TaRhIr2 (P4/mmm) was studied in SevenNet-0 (machine-learned potential), where its G_Hill equals 62.30 GPa, its Young's modulus E in the Hill approximation equals 175.0 GPa, its C11 equals 386.2 GPa, its C12 equals 270.9 GPa, its C13 equals 259.0 GPa and its C33 equals 409.7 GPa.
Within PBEsol, MnFeGe (P63/mmc) (-1% biaxial strain in the (0001) plane) is found to have an a of 4.002 Å, a cell parameter along the c axis of 4.977 Å, a mass per unit volume of 8.824 g/cm³, a mean NN distance of 2.370 Å, a shortest center-to-vertex distance in the Fe coordination polyhedron of 2.311 Å and a longest center-to-vertex distance in the Fe coordination polyhedron of 2.624 Å. As measured, unstrained MnFeGe (MnGeNi type, hexagonal, P63/mmc) has a = 4.104, c = 5.223 Å.
Within HSE06@PBE, Y₂C₂N₄O (#15) ((001) plane strained biaxially by +0.5%) is found to have a calculated electronic band gap of 4.82 eV.
Within r2SCAN, δ-TiCu (P4/mmm) (+2.4% uniaxial strain along [100]) is found to have a calculated electronic band gap of 0.00 eV.
Within PBE, Na2O (Fm-3m) (+2.4% biaxial strain in the (110) plane) (remark: without LO-TO splitting) is found to have a highest-frequency Γ mode without LO–TO splitting of 270 cm^-1.
In₂GaAs₃ (#119) was studied in PET-MAD-S 1.6 (machine-learned potential), where its G_Hill equals 30.05 GPa, its Young's modulus E in the Hill approximation equals 76.77 GPa, its C11 equals 101.9 GPa, its C12 equals 24.36 GPa, its C13 equals 44.46 GPa and its C33 equals 86.42 GPa.
Within r2SCAN, WZr₃Si₂Ge₂ (#6) (using the WTi₃Si₂Ge₂ cell parameters) is found to have a mean NN distance of 2.589 Å and a mean distance between the zirconium site and the 12 closest atoms of 2.827 Å.
GaScAl₂O₆ (#51) (Pmma-ordered, unlike-pair fraction 67%) was studied in LDA, where its electron effective mass equals 0.46 mₑ.
ReWS₃Se (#156) was studied in vdW-DF-cx (remark: doubtful), where its spin polarization near EF equals -16.93 %.
Within PET-OMAD-S (machine-learned potential), Ge2HfN4 (Pm) is found to have an average volume per atom of 13.7 A^3/atom.
Within PBE, AgNaO (#123) (remark: without LO-TO splitting) is found to have a highest-frequency Γ mode without LO–TO splitting of 570 cm^-1.
Within LDA, CdI2-type magnesium diiodide is found to have a calculated Eg^dir of 3.482 eV.
Within PBE+U, MnTi2O4 (Fd-3m) is found to have a net magnetic moment μ of 0.47 μB/atom.
Within PET-OMAD-S (machine-learned potential), TaNbC₂ (#174) is found to have a frequency of the lowest Γ-point optical mode (negative values denote imaginary frequencies) of 109.7 cm^-1.
Within r2SCAN, hafnium zirconate (HfZrO₄) (#7) ((100) plane strained biaxially by +2%) is found to have an electron effective mass of 1.20 mₑ.
TiCuAl (#156) was studied in PBE (remark: doubtful: differences from other cells or methods may come from unequal k-meshes, smearings or other settings), where its bulk modulus equals 105 GPa.
ZrTi₅ (#187) (under an applied pressure of 10 GPa) was studied in r2SCAN, where its average volume per atom equals 16.9 A^3/atom.
Within PBE, Ag₂CoSnO₄ (#12) (antiferromagnetic order between adjacent (001) planes) is found to have an average volume per atom of 13.9 A^3/atom.
GeSi₂ (#164) was studied in MACE-MPA-0 (machine-learned potential) (remark: without LO-TO splitting), where its highest-frequency Γ mode without LO–TO splitting equals 416 cm^-1.
Within GLLB-SC, palladium thiophosphate (Pd₃P₂S₈) (#164) (uniaxially strained by +3% along [11̄00]) is found to have a calculated Eg^dir of 2.657 eV.
La2AlAs3 (P-6m2) (at 1 GPa) was studied in PBE+D3(BJ), where its mean density of states in a window of roughly ±0.2 eV centred on EF equals 0.502 states/eV per atom.
AuCuIn₈ (#21) was studied in WC, where its calculated electronic band gap equals 0.00 eV.
Within SevenNet-0 (machine-learned potential), iridium dioxide (IrO₂) (#205) is found to have an average volume per atom of 10.0 A^3/atom. As measured, IrO2 (P42/mnm) has a volume of 10.68 Å³/atom (diffraction).
HfTiSi₄ (#22) was studied in PBE, where its a equals 4.935 Å, its unit cell dimension b equals 8.451 Å, its cell parameter along the c axis equals 8.773 Å, its mass per unit volume equals 6.148 g/cm³ and its mean NN distance equals 2.597 Å.